{"formula": "trigonal gold aluminum tantalum sulfide (Au₁₈Al₁₇TaS₃₆)", "sg": "P-3m1, trigonal", "xc": "B3LYP", "remark": "the magnetic order is undecided", "largest atomic moment [μB]": 0.97, "magnetisation [T]": 0.02}
{"formula": "triclinic Li₂InGaSi₂Te₂Se₆", "sg": "P1, triclinic", "xc": "r2SCAN+rVV10", "shear modulus [GPa]": 17, "Young's modulus [GPa]": 42}
{"formula": "orthorhombic titanium tantalum nitride (TiTaN₃)", "sg": "Cmcm, orthorhombic", "case": "(112) surface plane", "xc": "PBEsol", "surface energy [J/m²]": 1.41}
{"formula": "tetragonal nickel boride (NiB)", "sg": "P4₂/nmc, tetragonal", "xc": "r²SCAN", "density [g/cm³]": 7.30, "energy above competing phases [meV/atom]": 10, "cohesive energy [eV/atom]": 5.66, "states at Fermi level [per eV per atom]": 0.33, "observed": "NiB (CrB type, Cmcm): density = 7.13 g/cm³"}
{"formula": "orthorhombic lanthanum iridium silicide (La₂IrSi₃)", "sg": "Fmmm, orthorhombic", "xc": "r2SCAN+rVV10", "calculated band gap [eV]": 0.00}
{"formula": "rhombohedral ordered Ba₀.₁Ca₀.₉Ir₂", "sg": "R-3m, rhombohedral", "xc": "r²SCAN", "density [g/cm³]": 13.37, "energy above competing phases [meV/atom]": 33, "cohesive energy [eV/atom]": 5.94, "states at Fermi level [per eV per atom]": 0.74}
{"formula": "tetragonal Fe₂Co intermetallic", "sg": "I4/mmm, tetragonal", "xc": "r²SCAN", "largest atomic moment [μB]": 2.94, "magnetisation [T]": 2.51, "size of the spin polarisation at Fermi level [%]": 14, "lead of parallel spins over the best other order [meV per magnetic atom]": 279, "observed": "Fe2Co (phase not stated): saturation magnetisation = 2.43 T (298 K, saturation induction, approximate composition)"}
{"formula": "tetragonal SrZr₄Tc₃Bi intermetallic", "sg": "P4/nmm, tetragonal", "xc": "r²SCAN", "shear modulus [GPa]": 44, "Young's modulus [GPa]": 112}
{"formula": "tetragonal Be₅Sb₂Te₄", "sg": "I4₁/amd, tetragonal", "xc": "HSE06", "calculated least direct gap [eV]": 1.79, "calculated band gap with spin-orbit coupling [eV]": 1.32}
{"formula": "rhombohedral Th₃CO₄", "sg": "R-3m, rhombohedral", "xc": "r²SCAN", "net magnetic moment [μB per atom]": 0.00}
{"formula": "cubic magnesium nickel boride (Mg₃Ni₂₀B₆)", "sg": "Fm-3m, cubic", "case": "(111) surface plane, no spin", "xc": "r²SCAN", "surface energy [J/m²]": 2.23}
{"formula": "alpha′-P₄Se₃", "xc": "r2SCAN+rVV10", "calculated least direct gap [eV]": 2.04}
{"formula": "Sr7GeN6", "sg": "Pbcn", "xc": "r²SCAN", "density [g/cm³]": 4.87, "energy above competing phases [meV/atom]": -12, "cohesive energy [eV/atom]": 3.99}
{"formula": "triclinic Ca₃Ge₂Si(BO₃)₆", "sg": "P-1, triclinic", "xc": "r²SCAN", "formation energy [eV per atom]": -2.70}
{"formula": "orthorhombic rubidium silver vanadium selenide (Rb₂AgVSe₄)", "sg": "Fddd, orthorhombic", "xc": "r2SCAN+rVV10", "volume [Å³ per atom]": 30.3, "observed": "volume = 30.71 Å³/atom (diffraction)"}
{"formula": "monoclinic palladium titanium telluride (PdTi₅Te₁₀)", "sg": "Cm, monoclinic", "xc": "r²SCAN", "density [g/cm³]": 6.16, "cohesive energy [eV/atom]": 3.90, "states at Fermi level [per eV per atom]": 0.351}
{"formula": "wadeite-type K₂HfSi₃O₉", "xc": "r²SCAN", "density [g/cm³]": 3.82, "energy above competing phases [meV/atom]": -10, "cohesive energy [eV/atom]": 6.26}
{"formula": "half-Heusler TiCoAs", "case": "hydrogen at an interstitial site (Hᵢ)", "xc": "r²SCAN", "binding energy of one added H atom [eV]": -1.68, "volume that one added H atom takes up [Å³]": 3.7, "change of the cell's net moment with one H atom added [μB]": 1}
{"formula": "monoclinic magnesium tin iodide (MgSnI₄)", "sg": "P2/m, monoclinic", "xc": "DD-r2SCANH with spin-orbit coupling", "excess of the least direct gap over the band gap by DD-r2SCANH [eV]": 0.26}
{"formula": "tetragonal yttrium silicide (Y₅Si₃)", "sg": "I4/mcm, tetragonal", "xc": "r²SCAN", "largest atomic moment [μB]": 0.17, "magnetisation [T]": 0.04, "size of the spin polarisation at Fermi level [%]": 63}
{"formula": "wurtzite ZnO", "sg": "P63mc", "xc": "HSE06", "volume [Å³ per atom]": 11.9, "observed": "volume = 11.90 Å³/atom (298 K, diffraction)"}
{"formula": "monoclinic ordered MgSe₀.₅S₁.₅", "sg": "P2₁, monoclinic", "xc": "r2SCAN+rVV10", "density [g/cm³]": 3.15, "energy above competing phases [meV/atom]": 43, "cohesive energy [eV/atom]": 3.69}
{"formula": "triclinic Li₂Ca₆YMg₂Co₄MnSi₈O₃₂", "sg": "P1, triclinic", "xc": "r²SCAN", "calculated band gap [eV]": 0.00}
{"formula": "GdPd15PSe31", "sg": "P1", "xc": "r2SCAN+rVV10", "remark": "the magnetic order is undecided", "largest atomic moment [μB]": 7.00, "magnetisation [T]": 0.08, "lead of parallel spins over the best other order [meV per magnetic atom]": 0.0}